We ran PBEsol on MgCd2Zn3Te6 (space group Cm) (-2.25% biaxial strain in the (010) plane) and found that its volume is 30.1 A^3/atom. When Y2SSe2 (space group C2/m) is calculated with AM05, the volume is 27.0 A^3/atom. We ran r²SCAN on PtPd3Ni2Si3 (space group Amm2) (+1.5% biaxial strain in the (001) plane) and found that its volume is 13.3 A^3/atom. Experiment gives NiWO4 (P2/c) a volume of 10.65 Å³/atom (diffraction). When wolframite-type nickel(II) tungstate is calculated with SevenNet-0 (machine-learned potential), the volume is 11.2 A^3/atom.